MACE-MPA-0 (machine-learned potential) run on Mg2SnGeO6 (R3, no. 146) finished: elastic tensor component C44 = 69.02 GPa, Poisson's ratio (Hill) = 0.272, longitudinal acoustic velocity (polycrystalline average) = 7.093 km/s, transverse acoustic velocity vT in polycrystalline form = 3.968 km/s, Debye temperature from elastic constants = 593.0 K
optB88-vdW run on ZnGeN2 (P-6m2, no. 187) finished: average volume per atom = 13.7 A^3/atom; vs measured: ZnGeN2 (Pna21): volume = 11.40 Å³/atom (diffraction)
PBE+D3(BJ) run on Nb2S3Se (P-6m2, no. 187), ordered P-6m2 structure with 15% unlike-atom pairs finished: ΔEf = -1.08 eV atom⁻¹
SevenNet-l3i5 (machine-learned potential) run on Y4AlN5 (R-3m) finished: elastic tensor component C44 = 95.00 GPa, Poisson's ratio (Hill) = 0.302, longitudinal acoustic velocity (polycrystalline average) = 6.962 km/s, transverse acoustic velocity vT in polycrystalline form = 3.706 km/s, Debye temperature from elastic constants = 516.6 K